First-principles data

Task: estimate the DD-r²SCANH with spin-orbit coupling result for TiGe2O6 (P4_2/mnm).
Answer: theoretical band gap 3.94 eV

Task: estimate the r²SCAN result for AgBi3 (Imm2).
Answer: spin polarisation of the current, negative for the minority spin 0.00 %, lowest plasma frequency of any direction 4.85 eV, highest plasma frequency of any direction 7.07 eV, resistivity times mean free path 14.2 10⁻¹⁶ Ω m², resistivity times mean free path, along the best axis 10.2 10⁻¹⁶ Ω m² and resistivity times mean free path, along the worst axis 19.3 10⁻¹⁶ Ω m²

Q: What does r²SCAN give for Ti6GeC4As (P-6m2)?
A: The density is 5.46 g/cm³, the energy above competing phases is 2 meV/atom, the cohesive energy is 6.42 eV/atom and the states at Fermi level is 0.36 per eV per atom.

Q: What does r²SCAN give for Nb6Cu7 (R-3m)?
A: The volume is 14.4 Å³/atom.

Task: estimate the r²SCAN result for Ruddlesden-Popper Ba2SnO4 (I4/mmm).
Answer: density 6.60 g/cm³, energy above competing phases -30 meV/atom and cohesive energy 5.28 eV/atom
Experiment gives Ba2SnO4 (I4/mmm) a density of 6.4 g/cm³ (nanostructure, experimental, nanocrystalline powder, hydrostatic in toluene).

Q: What does r²SCAN give for La3Ni4Ge4 (Immm)?
A: The volume is 19.3 Å³/atom.

Q: What does r²SCANh give for KTaS5 (P2_1/c)?
A: The electronic permittivity is 5.12, the lowest optical vibration at Γ is 19 cm⁻¹ and the highest vibration at Γ, with the longitudinal shift is 534 cm⁻¹.

Q: What does vdW-DF3-opt2 give for PbAuO2 (P-1)?
A: The volume is 17.2 Å³/atom.

Q: What does r²SCAN give for La2Ni4ZnSi3 (P-4m2)?
A: The coherence length without defects in r2SCAN is 737 nm, the London penetration depth without defects in r2SCAN is 61 nm, the product of λ and the phonons' mean square energy in r2SCAN is 170 meV² and the logarithmic mean energy of the phonons that couple in r2SCAN is 14.4 meV.

Q: What does HSE06 give for BiAuO2 (P21/m)?
A: The formation energy is -0.67 eV/atom.

Task: estimate the r²SCAN+U result for Cu2NiTeO6 (I2_12_12_1).
Answer: shear modulus 66 GPa and Young's modulus 174 GPa

Task: estimate the isotropic Eliashberg theory in r²SCAN result for LiSc2O3 (Immm).
Answer: superconducting temperature by isotropic Eliashberg theory 1.0 K

Task: estimate the r²SCAN result for WGe2 (I4/mmm).
Answer: formation energy 0.13 eV/atom

Q: What does r²SCAN give for Sc4BSe3 (Cmmm)?
A: The bulk modulus is 91 GPa.

Task: estimate the r²SCAN result for Zr2CuGe2 (C2/m).
Answer: formation energy -0.72 eV/atom

Task: estimate the r²SCAN result for a LaIr2O6(0001) slab (P-31m) (remark: may be polar).
Answer: surface energy 1.09 J/m2

Task: estimate the HSE06 result for monoclinic Cu2GeS3 (Cc).
Answer: theoretical least direct gap 1.35 eV, density 4.39 g/cm³ and energy above competing phases -27 meV/atom
Experiment gives it a band gap of 1.59 eV (exciton photoluminescence) and a density of 4.36 g/cm³.

Task: estimate the r²SCAN+rVV10 result for Ba5Bi3 (P6_3/mcm).
Answer: volume 44.1 Å³/atom

Q: What does HSE06 give for Mg2TaN3 (Cmc2_1)?
A: The theoretical least direct gap is 4.33 eV and the theoretical band gap with spin-orbit coupling is 4.14 eV.

Q: What does r²SCAN give for Ag2CuAsS4 (Pmn2_1)?
A: The bulk modulus is 62 GPa.

Q: What does strained cells' levels (r²SCAN, without spin-orbit coupling) give for defect chalcopyrite HgGa2Te4?
A: The electrons' deformation potential is 3.7 eV.

Task: estimate the r²SCAN+U result for Fe3PaO8 (Cmmm).
Answer: shear modulus 69 GPa and Young's modulus 180 GPa

Task: estimate the r²SCAN result for Sc3Sn7 (Cmmm).
Answer: bulk modulus 68 GPa

Task: estimate the r²SCAN result for double perovskite Ba2LuSbO6.
Answer: lattice thermal conductivity in its best direction at 300 K by the Boltzmann equation in r2SCAN 5.67 W/(m K)

Q: What does r²SCAN+U give for MoO(PO4) (Cc)?
A: The volume is 12.4 Å³/atom.
Experimentally, MoO(PO4) (Cc) has a volume of 12.23 Å³/atom (300 K, diffraction).

Q: What does HSE06 give for CaFe3Si4O12 (P2_1) (temperature: 300)?
A: The share of the heat-carrying phonons' scattering that is by four-phonon collisions at 300 K by the Boltzmann equation in HSE06 is 6.8 % and the free path beyond which half of the heat is carried at 300 K by the Boltzmann equation in HSE06 is 18.3 nm.

Task: estimate the r²SCAN result for NdGaSb2 (I-42d).
Answer: volume 26.8 Å³/atom

Task: estimate the r²SCAN result for NaZn2AlS4 (I-42m).
Answer: volume 21.0 Å³/atom

Task: estimate the r²SCAN result for Zr3CuO (Cmcm).
Answer: density 7.14 g/cm³, energy above competing phases 8 meV/atom, cohesive energy 6.04 eV/atom and states at Fermi level 0.74 per eV per atom

Q: What does r²SCAN give for a RbAu3In4(101) slab (P4/mmm)?
A: The work function is 3.16 eV.

Q: What does r²SCAN+rVV10 give for SrPtSn (Pnma)?
A: The volume is 24.0 Å³/atom.
Measurements on SrPtSn (Pnma) find a volume of 23.97 Å³/atom (diffraction).

Q: What does r²SCAN+rVV10 give for I-Cu2MoS4?
A: The volume is 20.8 Å³/atom.